DFT results

Q: What does MACE-MPA-0 (machine-learned potential) give for the Mn2Fe5Al(100) surface [I4/mmm, #139] (3.9 Å film)?
A: The surface formation energy is 2.11 J m⁻².

Q: What does PBEsol give for Hf substituting for Zr (site 3 of 5) in ScZr12Zn3 [P4/mmm] (1 in 24)?
A: The density of states N(E) averaged over approximately EF ± 0.4 eV is 1.026 states/eV per atom.

Task: estimate the WC result for CoPt4Pd [P4/mmm, #123].
Answer: density of states N(E) averaged over approximately EF ± 0.2 eV 1.462 states/eV per atom, near-EF spin polarization -11.47 % and maximum site-projected spin moment 2.010 μ_B

Task: estimate the PBEsol result for the neutral point defect Vac_Si (5-fold site) in BaFeSi3 [I4mm, #107] (25-atom cell, from the pure elements).
Answer: formation energy E_f 0.68 eV

Task: estimate the HSE06+D3(BJ) result for the point defect S_Se (site 2 of 4) in 6R-tantalum(IV) selenide (1 in 16).
Answer: density of states N(E) averaged over approximately EF ± 0.4 eV 0.367 states/eV per atom

In the lab, bulk AgSbS2 (miargyrite, monoclinic, Cc) shows a band gap of 1.72 eV (powder, diffuse reflectance spectroscopy).
Q: What does optPBE-vdW give for the (100) surface of AgSbS2 (silver antimony disulfide) [Pnma, #62] (15.4 Å film)?
A: The calculated Eg (direct) is 0.871 eV.

Q: What does r2SCAN give for Li3MgW2Pd18 [I4mm, #107]?
A: The density of states N(E) averaged over approximately EF ± 0.4 eV is 0.744 states/eV per atom and the energy relative to the composition-weighted average of Mg2WPd9 and Li2WPd9 in their P4/mmm forms is 2.875 meV atom⁻¹.

Task: estimate the r2SCAN result for the point defect Zn_Sn (site 3 of 3) in MgLa2Pt3Sn4 [C222, #21] (1 in 12).
Answer: cell length a 6.398 angstrom, unit-cell edge length b 6.391 angstrom, cell length c 11.25 angstrom, mean dopant–neighbour distance over the 5 closest atoms 2.593 angstrom and relative change in volume per atom -0.944 %

Task: estimate the r2SCAN result for the (100) surface of NbFe4B2 [Cmmm] (8.4 Å film) (remark: doubtful: it includes the strain energy of another functional's geometry).
Answer: surface formation energy 2.01 J m⁻²

Task: estimate the HSE06 result for Ti2Co3Si [P6_3/mmc, #194] (remark: doubtful: it includes the strain energy of another functional's geometry).
Answer: heat of formation -0.27 eV atom⁻¹

Task: estimate the PET-OMAD-S (machine-learned potential) result for La6InPbGe [P-6].
Answer: volume 31.4 A^3/atom

Q: What does TM give for the point defect Al_Ge (site 1 of 3) in Sc2Pt3IrGe4 [C222, #21] (1 in 12)?
A: The density of states N(E) averaged over approximately EF ± 0.4 eV is 0.458 states/eV per atom.

Task: estimate the r²SCAN+SOC result for Ta4GaSe4S4 [F-43m, #216].
Answer: volume 21.1 A^3/atom

Q: What does HLE17 give for the point defect Cd_Tl (9-fold site) in Tl3FeCl5 [Fmmm, #69] (1 in 12)?
A: The net spin magnetization integrated over the cell is 15 μ_B and the maximum site-projected spin moment is 3.367 μ_B.

Task: estimate the PBEsol result for the MgPb4S4Se(100) surface [Imm2, #44] (4.1 Å film).
Answer: ionization potential 4.78 eV

Q: What does r2SCAN give for Mo2WAl [P4/mmm, #123]?
A: The density of states N(E) averaged over approximately EF ± 0.4 eV is 0.840 states/eV per atom, the Voigt–Reuss–Hill shear modulus is 87.69 GPa, the isotropic Young's modulus in the Voigt–Reuss–Hill (VRH) scheme is 233.7 GPa, the elastic constant C11 is 316.5 GPa, the elastic constant C12 is 191.4 GPa and the elastic constant C13 is 183.4 GPa.